As measured, unstrained HfO2 (P21/c) has a volume of 11.53 Å³/atom (diffraction). Within SevenNet-l3i5 (machine-learned potential), hafnium dioxide (space group P4₂/nmc) ((001) biaxial strain, ε = +0.8%) is found to have a mean atomic volume of 11.4 A^3/atom.